{"compound": "Bi2Te2Se", "space_group": "R-3m", "system": "sheet, 1 layer", "method": "LDA", "cleavage energy E_cl [J/m^2]": 0.27}
{"compound": "In4AlP5", "space_group": "I-4, No. 82", "system": "(100) surface, 4.6 Å film", "method": "GGA-PBE", "mean NN distance [Å]": 2.462, "geometric slab thickness excluding atomic radii [Å]": 3.965, "min. internuclear distance [Å]": 2.214}
{"compound": "LiMgPtSn", "space_group": "F-43m, No. 216", "system": "Ti replacing Mg, 1 in 8", "method": "GGA-PBEsol", "remark": "doubtful", "substitutional energy [eV]": -0.14}
{"compound": "Mg4Te3Se", "space_group": "P-43m, No. 215", "method": "GGA-PBE", "mean atomic volume [Å3/atom]": 32.4}
{"compound": "Zn5S3Se2", "space_group": "R3m, No. 160", "system": "(11-20) surface, 5.8 Å film", "method": "PBE+D3", "ionization energy [eV]": 6.06}
{"compound": "aluminum nitride (AlN)", "space_group": "Fm-3m, No. 225", "system": "(110) surface, 15.7 Å film", "expt.": "bulk AlN (wurtzite, P63mc): band gap 6.02 eV (298 K)", "method": "GGA-PBE", "calculated bandgap energy [eV]": 1.24}
{"compound": "gamma-indium monoselenide", "space_group": "R3m, No. 160", "system": "sheet, 1 layer", "method": "MACE-MPA-0+D3(BJ) (machine-learned potential)", "formation enthalpy [eV/atom]": -0.44}
{"compound": "BST50 (BaSrTi2O6)", "space_group": "I4mm, No. 107", "expt.": "Ba0.5Sr0.5TiO3 (alloy, Pm-3m): electronic permittivity 5.72 (298 K, square of refractive index, film deposited at 40% OMR, refractive index squared), refractive index 2.45 (film, at 470 nm, 298 K)", "method": "GGA-PBEsol", "direction-averaged optical dielectric constant": 6.249, "long-wavelength refractive index n_∞ averaged over polarisation directions": 2.500}
{"compound": "magnesium silicon nitride (MgSiN2)", "space_group": "P3m1, No. 156", "system": "(11-20) surface, 9.3 Å film", "method": "LAK", "conduction band minimum below the vacuum level [eV]": 2.77}
{"compound": "3R-molybdenum ditelluride", "space_group": "R3m, No. 160", "system": "sheet, 3 layers", "expt.": "MoTe2 (P63/mmc): electron affinity 4.14 eV (film, 5.6 nm, UPS valence edge combined with the Tauc gap)", "method": "HSE06@PBE", "remark": "doubtful", "conduction band minimum below the vacuum level [eV]": 3.46}
{"compound": "Ge7C", "space_group": "P3m1", "system": "neutral Ge vacancy (site 7 of 7), 32-atom cell, Ge-rich", "method": "MACE-MPA-0 (machine-learned potential)", "defect formation energy [eV]": 1.54}
{"compound": "lithium-intercalated graphite (LiC6)", "system": "(10-10) surface, 3.7 Å film", "method": "optB88-vdW", "workfunction [eV]": 6.55}
{"compound": "ZrTiSe4", "system": "Sb replacing Se (next to 2 Ti and 1 Zr) in a sheet, 1 in 24", "method": "GGA-PBEsol", "substitutional energy [eV]": 2.11}
{"compound": "indium antimonide (InSb)", "system": "(110) surface, 14.1 Å film", "expt.": "ionisation energy 4.77 eV (single crystal, (110) face, 300 K, p-type, 5e14 cm-3, photoelectric emission)", "method": "r²SCAN", "ionization energy [eV]": 4.75}
{"compound": "ScIn3N4", "space_group": "Pm-3m, No. 221", "method": "r²SCAN", "mean atomic volume [Å3/atom]": 12.4}
{"compound": "RbInBr4", "space_group": "P21/c, No. 14", "system": "(010) surface, 10.8 Å film", "method": "GGA-PBEsol", "mean NN distance [Å]": 2.688, "geometric slab thickness excluding atomic radii [Å]": 11.85, "min. internuclear distance [Å]": 2.463}
{"compound": "Th2Al", "space_group": "I4/mcm, No. 140", "system": "(101) surface, 11.2 Å film", "method": "GGA-PBEsol", "surface energy γ [J/m^2]": 1.42}
{"compound": "TiTaRu2", "space_group": "Fm-3m, No. 225", "method": "GGA-PBE", "unit-cell edge length a [Å]": 6.258, "mass density [g/cm³]": 11.68, "mean NN distance [Å]": 2.710, "min. internuclear distance [Å]": 2.710}
{"compound": "HfTiSi4", "space_group": "Amm2, No. 38", "system": "neutral Ti vacancy defect, 30-atom cell", "method": "rev-vdW-DF2", "N(E) within ~0.4 eV of E_F [states/eV per atom]": 0.242}
{"compound": "In3PAs2", "space_group": "I-4m2, No. 119", "method": "PET-OMat-S (machine-learned potential)", "remark": "without LO-TO splitting", "top zone-centre optical mode [cm^-1]": 286}
{"compound": "AlGa3N2P2", "space_group": "Pm, No. 6", "method": "GGA-PBEsol", "highest Gamma-point phonon wavenumber of the calculated cell [cm^-1]": 580.3, "mixing enthalpy with respect to Pmn21 Ga2NP and Pmn21 Al2NP [meV/atom]": -31.69}
{"compound": "In3GaP4", "space_group": "Amm2", "method": "MACE-MPA-0+D3(BJ) (machine-learned potential)", "Voigt–Reuss–Hill shear modulus [GPa]": 31.81, "Young's modulus (Voigt–Reuss–Hill average) [GPa]": 83.49, "isotropic Poisson ratio (VRH)": 0.312, "theoretical Vickers hardness (H_v, empirical model) [GPa]": 4.804, "polycrystalline longitudinal sound velocity [km s⁻¹]": 5.060, "shear sound speed (polycrystalline) [km s⁻¹]": 2.644}
{"compound": "KSrCO3F", "space_group": "P-6m2, No. 187", "method": "PBE+D3(BJ)", "remark": "doubtful: it includes the strain energy of another functional's geometry", "formation enthalpy [eV/atom]": -2.50}
{"compound": "Hf3ZrO8", "space_group": "Pmm2, No. 25", "system": "N replacing O (site 3 of 6), 3.12% N", "method": "HSE", "calculated widest band gap in the vicinity of the Fermi level [eV]": 3.656, "calculated HOMO-LUMO energy gap ΔE_HL [eV]": 1.424, "total spin moment per cell [μB]": 1, "maximum local spin moment [μB]": 0.574}